Calculated properties

MACE-MPA-0 (machine-learned potential) predicts that Sr2TlInBr6 in R3, rhombohedral has a formation energy of -1.74 eV/atom.

BEEF-vdW gives InZr6Al in P4/mmm a formation energy of -0.26 eV/atom.

HSE06 gives YTiIr2Al in I-4m2 a formation energy of -1.01 eV/atom.

r2SCAN predicts that YNiAl5 in P4/mmm, tetragonal has a formation energy of -0.49 eV/atom.

LDA gives Mn4PtNi in Cmmm (remark: doubtful: it includes the strain energy of another functional's geometry) a formation energy of 0.02 eV/atom.

rev-vdW-DF2 predicts that Si5GeP8 in Cc, monoclinic (remark: doubtful: it includes the strain energy of another functional's geometry) has a formation energy of 0.03 eV/atom.

PET-OMat-S (machine-learned potential) gives VP4 in C2/c a formation energy of -0.34 eV/atom.

PET-OMat-S (machine-learned potential) predicts that Ta2WNb2 in I4mm, tetragonal has a formation energy of -0.02 eV/atom.

r2SCAN gives Ca2AuGa3 in Cm, monoclinic a formation energy of -0.68 eV/atom.

LDA predicts that CsKGaInCl6 in R3, rhombohedral (remark: doubtful: it includes the strain energy of another functional's geometry) has a formation energy of -1.56 eV/atom.

N12 gives Ta5As2P3 in P-6m2, hexagonal a formation energy of -0.98 eV/atom.

PET-OMat-S (machine-learned potential) gives TaWNb4 in Cmmm, orthorhombic a formation energy of 0.00 eV/atom.

r2SCAN predicts that Pb2Zn2S3Te in Pm, monoclinic has a formation energy of -0.67 eV/atom.

r2SCAN gives GaAsSSe3 in P1, triclinic a formation energy of -0.30 eV/atom.

BLYP predicts that Zr2GaN in P63/mmc (remark: doubtful: it includes the strain energy of another functional's geometry) has a formation energy of -1.19 eV/atom.

PBEsol gives HgZn3S4 in Cm, monoclinic a formation energy of -0.65 eV/atom.

SevenNet-0 (machine-learned potential) gives CuTlSe2 in I-42d, tetragonal a formation energy of -0.24 eV/atom. When it is measured, the formation enthalpy is -98 kJ/mol (at 298 K, by electromotive force measurements).

N12 gives HfAg2 in P6/mmm, hexagonal a formation energy of 0.04 eV/atom.

HSE06 gives CsRb2LaI6 in R3, rhombohedral (remark: doubtful: it includes the strain energy of another functional's geometry) a formation energy of -1.77 eV/atom.

HSE06 predicts that GaAl3N3Sb in Cm, monoclinic has a formation energy of -0.49 eV/atom.

r2SCAN+D3(BJ) predicts that Au2Ga2Se3S in Pm has a formation energy of -0.49 eV/atom.

PBEsol predicts that TaVN in P31m, trigonal has a formation energy of -1.04 eV/atom.

MACE-MPA-0 (machine-learned potential) gives Mg2In2IBr3Cl2 in Fmmm, orthorhombic a formation energy of -1.28 eV/atom.

r2SCAN+SOC predicts that CsKBr2 in R-3m has a formation energy of -2.08 eV/atom.

PET-OMAD-S (machine-learned potential) gives In4As3P in Pm-3m a formation energy of -0.04 eV/atom.

SevenNet-0 (machine-learned potential) predicts that Ta2Nb4AsP5 in Cm, monoclinic has a formation energy of -0.88 eV/atom.

rSCAN predicts that TiNiGe in Pnma, orthorhombic (remark: doubtful: it includes the strain energy of another functional's geometry) has a formation energy of -0.71 eV/atom.

PET-MAD-S 1.6 (machine-learned potential) predicts that IrSbTe in Pca21 has a formation energy of -0.48 eV/atom.

PBEsol predicts that Hf4Si3Ge in Pm, monoclinic has a formation energy of -0.85 eV/atom.

PET-OMat-S+D3(BJ) (machine-learned potential) gives CdMg3SeTe3 in Amm2, orthorhombic a formation energy of -0.76 eV/atom.

r2SCAN gives Al2InGaNSb3 in Amm2 a formation energy of -0.09 eV/atom.

PBEsol predicts that V6IrGe in Pm-3, cubic has a formation energy of -0.43 eV/atom.